[r²SCAN] Cu2ScBaGe2 (space group P-3m1, no. 164): calculated electronic band gap = 0.00 eV
[HSE] NbYSe4 (space group C2/c, no. 15): calculated electronic band gap = 0.30 eV
[HISS+SOC] ilmenite-type calcium metaplumbate (space group R-3, no. 148): calculated electronic band gap = 3.84 eV
[HSE] ordered Si0.5Ge0.5O2 (space group Cc, no. 9), (001) plane strained biaxially by -0.8%: calculated electronic band gap = 6.67 eV
[WC] RbNaMg2As2 (space group P4mm): calculated electronic band gap = 0.78 eV
[vdW-DF3-opt1] WRu3Al2 (space group P4/mmm), +2% biaxial strain in the (100) plane: calculated electronic band gap = 0.00 eV
[r²SCAN] MgBa3O4 (space group P63/mmc, no. 194): calculated electronic band gap = 1.08 eV
[HSE] Co2ZrLaGe2 (space group P-3m1, no. 164): calculated electronic band gap = 0.00 eV
[GGA-PBEsol] B1 cadmium selenide, (110) plane strained biaxially by +1.2%: calculated electronic band gap = 0.00 eV; vs experiment: unstrained CdSe (phase not stated): band gap 1.8 eV (bulk value)
[HSE] ordered Pb2GeS1.5Se1.5 (space group C2/m, no. 12): calculated electronic band gap = 0.67 eV
[BLYP+D3] magnesium oxide (space group P42/mnm, no. 136), uniaxial [110] strain of -1.5%: calculated electronic band gap = 3.46 eV; vs experiment: unstrained MgO (magnesia, Fm-3m): band gap 7.8 eV
[HSE] n = 2 Ruddlesden–Popper Ti2Sr3O7, +2.25% [100]/[001] shear strain: calculated electronic band gap = 3.43 eV; vs experiment: unstrained Ti2Sr3O7 (layered perovskite, I4/mmm): band gap 3.2 eV
[PBEsol+DMFT] Ag3CuTi2 (space group P-6m2, no. 187): calculated electronic band gap = 0.00 eV
[rev-vdW-DF2] AuYGe (space group P63mc, no. 186): calculated electronic band gap = 0.00 eV; vs experiment: band gap 0 eV (a metal, no gap)
[HSE] cesium tribromide (space group R-3m, no. 166): calculated electronic band gap = 3.31 eV
[rev-vdW-DF2] ordered Bi2S0.5Se0.5Te2 (space group Pm, no. 6): calculated electronic band gap = 0.65 eV
[PBEsol+D3(BJ)] CdBeSe2 (space group P-4m2, no. 115), (001) plane strained biaxially by -0.5%: calculated electronic band gap = 1.38 eV
[WC] Sc3AgAs2Se2 (space group P-4m2, no. 115): calculated electronic band gap = 1.00 eV
[HSEsol] Sn4NiPd (space group P4/mmm, no. 123), at a pressure of 4 GPa: calculated electronic band gap = 0.00 eV
[HSEsol] Hf4O2AsTe (space group P-6m2, no. 187): calculated electronic band gap = 0.00 eV
[LAK] Mg2TiRh4In (space group P4/mmm): calculated electronic band gap = 0.00 eV
[HSE] V2MoO8 (space group Cmm2), -0.75% uniaxial strain along [010]: calculated electronic band gap = 2.26 eV
[LDA] AuMo2C (space group P63/mmc, no. 194): calculated electronic band gap = 0.00 eV
[HISS] ZnPtSi4N4 (space group P42/mcm, no. 132): calculated electronic band gap = 2.79 eV